Calculated properties

TPSS gives tetragonal Ca₂MgY (space group P4mm) a V/N of 34.2 Å³/atom.

rigid-ion Morse (force field) gives SnSiO4 (space group Cmmm) (+2% biaxial strain in the (010) plane) a V/N of 10.4 Å³/atom.

GGA-PBEsol gives MgCd2Zn2Te5 (space group R3m) a V/N of 31.5 Å³/atom.

PET-MAD-S 1.6 (machine-learned potential) gives trigonal Cd₇HgTe₈ (space group P3m1) a V/N of 35.3 Å³/atom.

PET-OMAD-S (machine-learned potential) predicts that φ-AgIn₂ (-3% biaxial strain parallel to (110)) has a V/N of 21.2 Å³/atom. As measured, unstrained AgIn2 (I4/mcm) has a volume of 22.17 Å³/atom (diffraction).

GGA-PBEsol gives trigonal Pb₃Zr₂TiO₉ (space group P3m1) a V/N of 13.7 Å³/atom.

N12 predicts that monoclinic YC₂ (space group C2/m) has a V/N of 12.8 Å³/atom. Measurements on YC2 (I4/mmm) find a volume of 13.95 Å³/atom (diffraction).

LDA predicts that monoclinic GaAl₂InAs₂PSb (space group Pm) has a V/N of 24.4 Å³/atom.

r2SCAN50+SOC predicts that monoclinic Zn₆Te₅O (space group Pm) has a V/N of 25.2 Å³/atom.

SevenNet-0 (machine-learned potential) predicts that trigonal GaAlBAs₃ (space group P3m1) has a V/N of 20.0 Å³/atom.

r²SCAN predicts that Ni5PdSn2 (space group I4/mmm) has a V/N of 13.2 Å³/atom.

LDA gives orthorhombic Al₃NPAs (space group Imm2) a V/N of 16.7 Å³/atom.

r²SCAN gives rhombohedral V₂WTa₂ (space group R-3m) a V/N of 15.7 Å³/atom.

GGA-PBEsol predicts that rhombohedral MgZnSSe (space group R3m) (at 1.5 gigapascals) has a V/N of 22.0 Å³/atom.

optB88-vdW gives tetragonal BaAg₂P₂ (space group I4/mmm) a V/N of 21.7 Å³/atom.

PET-OMAD-S (machine-learned potential) gives cubic MgY₂In (space group Fm-3m) a V/N of 25.7 Å³/atom.